DFT results

NbCrN2 (P3m1, trigonal) by DFT-PBEsol => net magnetic moment μ 0.31 Bohr magnetons per atom
L11 CoPt (R-3m), (10-10) surface, 5.4 Å film by DFT-PBEsol => net magnetic moment μ 1.16 Bohr magnetons per atom
MnFePBr (Pmm2, orthorhombic), two-dimensional crystal, 3 layers by rVV10 => net magnetic moment μ 0.98 Bohr magnetons per atom
PtNi2 (Immm), (001) surface, 15.5 Å film by DFT-PBE => net magnetic moment μ 0.58 Bohr magnetons per atom
SrFe2As2 (I4/mmm), (100) surface, 7.9 Å film by DFT (r2SCAN) => net magnetic moment μ 1.11 Bohr magnetons per atom
L10 MnGa (P4/mmm, tetragonal) by DFT-PBE => net magnetic moment μ 1.16 Bohr magnetons per atom
CaRuO3 (Pnma), (100) surface, 5.5 Å film by DFT (r2SCAN) => net magnetic moment μ 0.40 Bohr magnetons per atom
MnBi2Te4 (R-3m, rhombohedral), two-dimensional crystal, 1 layer by revTPSS => net magnetic moment μ 0.71 Bohr magnetons per atom
güggenite (MgCu2O3), (010) facet, 9.5 Å film by revPBE+D3(BJ) => net magnetic moment μ 0.13 Bohr magnetons per atom
diberyllium boride, (111)-oriented film, about 11 Å thick, with Mn for the outermost Be by DFT (r2SCAN) => net magnetic moment μ 0.55 Bohr magnetons per atom
RhCo (P-6m2) by LDA (VWN) => net magnetic moment μ 1.09 Bohr magnetons per atom
trirutile iron tellurate(001), 13.4 Å film by DFT-PBE (remark: not the ground state) => net magnetic moment μ 0.81 Bohr magnetons per atom
CaMnFeAs2 (I-4m2), (100) surface, 3.8 Å film by DFT (LDA) => net magnetic moment μ 0.96 Bohr magnetons per atom
HfZrVSe6, two-dimensional crystal by DFT-PBE => net magnetic moment μ 0.13 Bohr magnetons per atom
Co2GaSn (P4/mmm) by DFT-PBE => net magnetic moment μ 0.35 Bohr magnetons per atom
Ni2H(11-20) (R-3m, rhombohedral), 3.8 Å film by DFT-PBE => net magnetic moment μ 0.36 Bohr magnetons per atom
PdNi2 (Immm, orthorhombic) by BLYP => net magnetic moment μ 0.57 Bohr magnetons per atom
TiV2NbO8 (Pmmm) by PBE+U => net magnetic moment μ 0.23 Bohr magnetons per atom
VPtSe2Te2 (Cm), sheet, 2 layers by vdW-DF-cx => net magnetic moment μ 0.13 Bohr magnetons per atom
Co (Fm-3m) by revPBE => net magnetic moment μ 1.66 Bohr magnetons per atom; vs experiment: saturation moment per atom 1.74 μB (fcc, saturation magnetization)
Heusler VMn2Al(110), 6.2 Å film by r2SCAN+rVV10 (remark: doubtful) => net magnetic moment μ 1.03 Bohr magnetons per atom
MoCrO4 (Cmmm) by DFT-PBE (remark: not the ground state) => net magnetic moment μ 0.54 Bohr magnetons per atom
O3-potassium chromium disulfide(11-20), 7.2 Å film by DFT-PBEsol => net magnetic moment μ 0.75 Bohr magnetons per atom
VHfTaSe6 (R3, rhombohedral) by DFT-PBE => net magnetic moment μ 0.20 Bohr magnetons per atom
TiVO4 (Cmmm), (100) surface, 6.5 Å film by DFT-PBE => net magnetic moment μ 0.17 Bohr magnetons per atom
ScFeCl6 (R3) by DFT-PBEsol => net magnetic moment μ 0.62 Bohr magnetons per atom
C38-type manganese aluminum germanide by vdW-DF2 => net magnetic moment μ 0.66 Bohr magnetons per atom; vs experiment: saturation moment per atom 0.567 μB (Cu2Sb type)
L11 NiCu(11-20), 7.4 Å film by BLYP => net magnetic moment μ 0.20 Bohr magnetons per atom
vanadium dioxide(R), (100) facet, 11.3 Å film by DFT (r2SCAN) => net magnetic moment μ 0.33 Bohr magnetons per atom
rhombohedral chromium(III) chloride by PBE+D2 => net magnetic moment μ 0.75 Bohr magnetons per atom; vs experiment: saturation moment per atom 0.75 μB (rhombohedral low-temperature phase, in a saturating field, 2 K, magnetization)
AgCoGaO3 (Pmn21), (100) surface, 4.0 Å film by r2SCAN+rVV10 => net magnetic moment μ 0.51 Bohr magnetons per atom
EuTe (Fm-3m), (001) surface, 9.6 Å film by DFT-PBEsol => net magnetic moment μ 3.50 Bohr magnetons per atom